First-principles data

PET-OMat-S (machine-learned potential) predicts that Si (silicon) has a volume of 20.4 Å³/atom. Measurements on it find a volume of 20.02 Å³/atom (298 K, diffraction).
HSE06@PBE predicts that MgZnO2 in R-3m (biaxially strained by +1.5% in the (0001) plane) has a theoretical band gap of 4.34 eV. As measured, Mg0.5Zn0.5O (alloy) has a band gap of 4.5 eV (film, metastable solid solution).
PBEsol gives TiAl (titanium aluminide) in P4/nmm (SL with (m, n) = (2, 2)) a resistivity times mean free path, ρλ (along c) of 11.64 10⁻¹⁶ Ω m².
EAM (force field) gives Al (aluminum) (15 GPa) a volume of 14.4 Å³/atom. As measured, Al (Fm-3m) at ambient pressure has a volume of 16.60 Å³/atom (diffraction).
PBE gives BaS (barium sulfide) in Fm-3m (in the SrS lattice) a shear modulus (Hill average) of 29.93 GPa, a Young's modulus (Hill average) of 80.43 GPa, an elastic constant C11 of 197.3 GPa, an elastic constant C12 of 30.14 GPa and an elastic constant C44 of 12.49 GPa.
GW (G₀W₀@PBE) predicts that zincblende zinc oxide (uniaxially strained by -1.5% along [111]) has a theoretical smallest direct gap of 1.805 eV. Measurements on unstrained ZnO (zinc blende, F-43m) find a band gap of 3.27 eV.
PBEsol predicts that Zn4Se3S in P-43m has a bulk modulus of 68 GPa.
PBEsol predicts that NbVCN in P3m1 has a density of states within about 0.2 eV of the Fermi level of 0.649 states/eV per atom, a mean Fermi velocity of 2.871 10⁵ m/s, a shear modulus (Hill average) of 176.8 GPa, a Young's modulus (Hill average) of 446.2 GPa, an elastic constant C11 of 533.4 GPa and an elastic constant C12 of 211.1 GPa.